Computed values

Compound  Symmetry  Case  Theory  Remark  Volume [Å^3/atom]  measured
Ti2CCd MAX phase  -  -  PET-OMat-S (machine-learned potential)  -  15.2  -
LiLaIn6  No. 123  -  r2SCAN  doubtful: the k-mesh, or the interpolation on it, may be too coarse  25.0  -
Al2NAs  No. 8  -  PBEsol  -  15.7  -
AlMoN2  No. 164  -  PBEsol  -  9.1  -
ZrTiS4  No. 115  at a pressure of 8 GPa  GFN1-xTB (tight binding)  -  17.1  -
B2 CoFe  No. 221  +1% strain applied along the [111] axis  EAM (force field)  -  11.4  unstrained CoFe (Pm-3m): volume 11.66 Å³/atom (diffraction)
CaTiO3  Amm2  -  PBEsol  -  11.5  CaTiO3 (Pnma): volume 11.18 Å³/atom (diffraction)
CdMg4S5  No. 160  -  SevenNet-0 (machine-learned potential)  -  23.7  -
HfTaN  No. 6  -  r2SCAN  -  14.1  -
PbSi5  No. 12  -  PBEsol  -  22.7  -
ScGaAl2N4  No. 6  (010) plane strained biaxially by +1.5%  PET-MAD-S 1.6 (machine-learned potential)  -  11.8  -
B2NP  No. 187  -  LDA  -  11.8  -
Al4Sb3P  P-43m  -  PET-OMat-S+D3(BJ) (machine-learned potential)  -  26.6  -
Pt2Ru3  I4/mmm  +1.6% biaxial strain in the (001) plane  SevenNet-l3i5 (machine-learned potential)  -  14.9  -
In2PAs  No. 160  +2% strain applied along the [11-20] axis  MACE-MPA-0 (machine-learned potential)  -  28.3  -
CsSrBr3  No. 8  -  MACE-MPA-0 (machine-learned potential)  doubtful  43.3  -
Li2TaSbN4  No. 12  -  PBE  -  11.2  -
GeHf2N4  R3m  -  LDA  -  11.9  -
PrNi2Si3  No. 191  -  PET-OMat-S (machine-learned potential)  -  14.9  -
NaCl-type YP  -  -  PBE+SOC  -  22.8  volume 22.69 Å³/atom (diffraction)
Ga4P3As  No. 8  -  GFN1-xTB (tight binding)  -  22.8  -
Ga3PAs2  No. 44  -  GFN1-xTB (tight binding)  -  23.5  -
Zr3Ge3N8  C2  -  SevenNet-l3i5 (machine-learned potential)  -  13.0  -
Cd3ZnSe4  No. 6  at a pressure of 4 GPa  Stillinger-Weber (force field)  -  24.7  -
Co2Al5  No. 194  (0001) plane strained biaxially by +1.6%  PET-MAD-S 1.6 (machine-learned potential)  -  13.8  unstrained Co2Al5 (P63/mmc): volume 13.67 Å³/atom (diffraction)
TiSiO4  No. 31  -  PBE  -  9.4  -
HgGa2S4  No. 5  -  r2SCAN  -  22.9  HgGa2S4 (I-4): volume 22.21 Å³/atom (diffraction)
fluorite-type NiSi2  -  -3% strain applied along the [001] axis  PBEsol  -  13.0  unstrained NiSi2 (Fm-3m): volume 13.17 Å³/atom (diffraction)
AuCu5Sn6  No. 12  -  SevenNet-l3i5 (machine-learned potential)  -  20.1  -
TaGeSi  No. 107  -  PBE  -  15.6  -
PtCoGeSi  Pm  at 7.5 GPa  PET-OMat-S (machine-learned potential)  -  13.6  -
Co5Ge2Si3  No. 123  (001) plane strained biaxially by +0.75%  SevenNet-0 (machine-learned potential)  -  11.5  -